| formula | space group | system | method | remark | result | lab value |
|---|---|---|---|---|---|---|
| HfPdSi | P-62m | - | DFT-PBEsol | - | average volume per atom 15.8 Å3/atom | HfPdSi (Pnma): volume = 16.05 Å³/atom (diffraction) |
| Be2HgZnTe4 | P3m1 | - | PBEsol+U | - | reciprocal of the direction-averaged inverse hole effective mass 0.244 m_0; G_Hill 24.19 GPa; E_Hill 62.61 GPa; single-crystal elastic constant C11 80.39 GPa; single-crystal elastic constant C12 32.67 GPa | - |
| moganite (SiO2) | C2/c | -1.5% biaxial strain in the (100) plane | r2SCAN+rVV10 | - | computed direct band gap 6.800 eV | unstrained SiO2 (P42/mnm): optical gap = 8.75 eV (single crystal, 290 K, optical absorption threshold) |
| HfMnO3 | R-3 | using the MnPtO3 cell parameters | DFT-r2SCAN | - | largest single-site spin moment (m_max) 4.269 μB | - |
| LaMgRhSi2 | I-4m2 | - | r2SCAN+rVV10 | - | average volume per atom 18.7 Å3/atom | - |
| HfPtSSe3 | Pm | - | DFT-r2SCAN | doubtful: it includes the strain energy of another functional's geometry | formation enthalpy -0.95 eV/atom | - |
| B19 VPt | Pmma | +4.5% uniaxial strain along [001], other dimensions held | DFT-r2SCAN | without LO-TO splitting | highest optical phonon frequency at Γ 218 cm^-1 | - |
| HfPtSe3Te | P3m1 | +1.5% biaxial strain in the (0001) plane | rVV10 | - | wavenumber of the lowest-lying optical phonon at the Brillouin zone centre (negative if imaginary) 23.37 cm^-1 | - |
| InLiRh2 | Fm-3m | - | DFT-HSE06 | - | average volume per atom 14.7 Å3/atom | - |
| Ti4Fe | I4/m | at 12 GPa | AM05 | - | average volume per atom 13.8 Å3/atom | - |
| Pb4STe3 | C2/m | uniaxial strain ∥ [010]: +1.5% | DFT-r2SCAN | - | average volume per atom 32.8 Å3/atom | - |
| LiLuOS | P4/nmm | - | DFT-PBEsol | - | average volume per atom 14.7 Å3/atom | - |
| ZrMn2S6 | P-3m1 | - | DFT-HSE06 | - | largest single-site spin moment (m_max) 3.567 μB | - |
| Ag2CdPt | P-6m2 | - | DFT-r2SCAN | - | formation enthalpy -0.03 eV/atom | - |
| LaNaOSe | P4/nmm | using the LaAgOSe cell parameters | DFT-HSE06 | - | computed direct band gap 3.838 eV | - |
| AuNbTi | P4/nmm | - | SCAN | - | average volume per atom 17.1 Å3/atom | - |
| CdF6ScTl | P312 | - | PET-MAD-S 1.6 (machine-learned potential) | - | formation enthalpy -3.15 eV/atom | - |
| SrNiSnGe2 | I4mm | - | MACE-MPA-0 (machine-learned potential) | - | single-crystal elastic constant C44 28.58 GPa; ν_VRH 0.312; longitudinal wave speed cL in a polycrystal 4.133 km/s; transverse wave speed cT in a polycrystalline solid 2.160 km/s; Debye temperature (elastic) 258.3 K | - |
| AgS2Sc | P3m1 | - | DFT-r2SCAN | - | length of lattice vector a 3.783 angstrom; c 6.743 angstrom; D_calc 4.310 g/cm^3; average nearest-neighbor distance 2.510 angstrom | - |
| AlBP2 | R3m | - | DFT-HSE06 | - | computed direct band gap 2.410 eV | - |
| Ag2AlInZn2Zr2 | P-4m2 | - | DFT-r2SCAN | - | formation enthalpy -0.14 eV/atom | - |
| Fe2NiV | R-3m | - | optB86b-vdW | - | density of electronic states g(E) within roughly 0.2 eV on either side of the Fermi level 1.251 states/eV per atom; average vF 2.560 10⁵ m/s; near-EF spin polarization -24.64 %; largest single-site spin moment (m_max) 2.075 μB | - |
| Ru3Ti2Zr | P4/mmm | - | DFT-r2SCAN | - | wavenumber of the lowest-lying optical phonon at the Brillouin zone centre (negative if imaginary) 100.8 cm^-1 | - |
| Co2Fe3 | C2/m | - | MACE-MPA-0 (machine-learned potential) | - | average volume per atom 11.7 Å3/atom | - |